Compound  Symmetry  System  Method  Remark  Highest optical phonon frequency at Γ [cm^-1]  expt.
Ba2AgCuAs2  P-6m2  -  PBEsol  without LO-TO splitting  194  -
Br₆HgInNa  P312, no. 149  -  r²SCAN  without LO-TO splitting  176  -
Ga4AlAs3Sb2  R3m  -1.2% biaxial strain in the (10-10) plane  PBEsol  without LO-TO splitting  363  -
F₆InNaSn  P312, no. 149  -  PET-MAD-S 1.6 (machine-learned potential)  without LO-TO splitting  539  -
In4P2AsSb  P3m1  at 4 GPa  CHGNet 0.3.0 (machine-learned potential)  doubtful: it relaxed to a cell whose proportions differ from the given one's by over 8%; without LO-TO splitting  308  -
C₆Cs₂N₆OsZn  Fm3̄m, no. 225  -  PBEsol  without LO-TO splitting  2157  -
BrHfI₅K₂  I4mm, no. 107  -  r²SCAN  without LO-TO splitting  197  -
GeSe₄Sn  C2/m, no. 12  (100) in-plane biaxial strain of +0.75%  BEEF-vdW  without LO-TO splitting  254  -
2H-TaS2  P63/mmc  +1.5% uniaxial strain along [11-20]  BEEF-vdW  without LO-TO splitting  385  unstrained TaS2 (2H, P63/mmc): highest zone-centre phonon = 404 cm⁻¹ (single crystal, 300 K, Raman spectroscopy)
Cd₄PbS₄Se  R3m, no. 160  -  r²SCAN  without LO-TO splitting  299  -
Ag₂Ga₂GeO₆  C2/m, no. 12  P = 9 GPa  PBEsol  without LO-TO splitting  661  -
AuGaTe₂  I4̄2d, no. 122  -  r²SCAN  without LO-TO splitting  199  -
m-O₂Zr  -  P = 10 GPa  PBEsol  without LO-TO splitting  744  O2Zr (monoclinic, P21/c) at ambient pressure: highest zone-centre phonon = 757 cm⁻¹ (highest Raman-active mode, Raman spectroscopy)
FeSi-type AlPd  -  (001) in-plane biaxial strain of +1%  MEAM (force field)  without LO-TO splitting  314  -
AuCuIn₂S₄  I4̄, no. 82  -  PBEsol  without LO-TO splitting  316  -
Br₂Cl₂Li₂Mg  Cmmm, no. 65  -  HSE06  without LO-TO splitting  347  -
ZrHfN2  Pmmn  -  PBEsol  without LO-TO splitting  537  -
CoPt₂  Immm, no. 71  at the lattice parameters of RhPt₂  r²SCAN  without LO-TO splitting  175  -
NbPdPtRu  Pmmm, no. 47  -  PET-MAD-S 1.6 (machine-learned potential)  without LO-TO splitting  204  -
AlC₂Hf  P4/mmm, no. 123  uniaxially strained by +2.4% along [001], zero transverse strain  r²SCAN  without LO-TO splitting  609  -
kesterite Cu₂Se₄SnZn  I4̄, no. 82  applied [110]–[001] shear of +4.5%  r²SCAN  without LO-TO splitting  228  unstrained Cu2Se4SnZn (I-4): highest zone-centre phonon = 236 cm⁻¹ (powder, Raman)
hcp Hf  P6₃/mmc, no. 194  (101̄0) in-plane biaxial strain of -1%  HSE06  without LO-TO splitting  98  -
F₆GaKSn  P312, no. 149  -  r²SCAN  without LO-TO splitting  511  -
MoPdZn₂  P4/mmm, no. 123  -  PET-OMat-S (machine-learned potential)  without LO-TO splitting  223  -
MoNbPd  P4/nmm, no. 129  (001) in-plane biaxial strain of -2%  r²SCAN  without LO-TO splitting  278  -
Ag₃InSr₂  Cm, no. 8  -  PBEsol  without LO-TO splitting  145  -
Ta2Co  I4/mcm  +1% biaxial strain in the (110) plane  HSE06  without LO-TO splitting  317  -
ScPS  P4/nmm  -  HSE06  without LO-TO splitting  331  -
Ca₂F₆Sr  P3̄1m, no. 162  (0001) in-plane biaxial strain of +1.6%  PBEsol  without LO-TO splitting  381  -
CuKNa₂O₂  I4mm, no. 107  -  PBEsol  without LO-TO splitting  624  -
ZnMoO4  I41/a  at 8 GPa  PBEsol  without LO-TO splitting  852  ZnMoO4 (P2/c) at ambient pressure: highest zone-centre phonon = 878 cm⁻¹ (powder, FT-Raman)
Sn3SeS5  R3  -2.25% uniaxial strain along [11-20]  LDA  without LO-TO splitting  335  -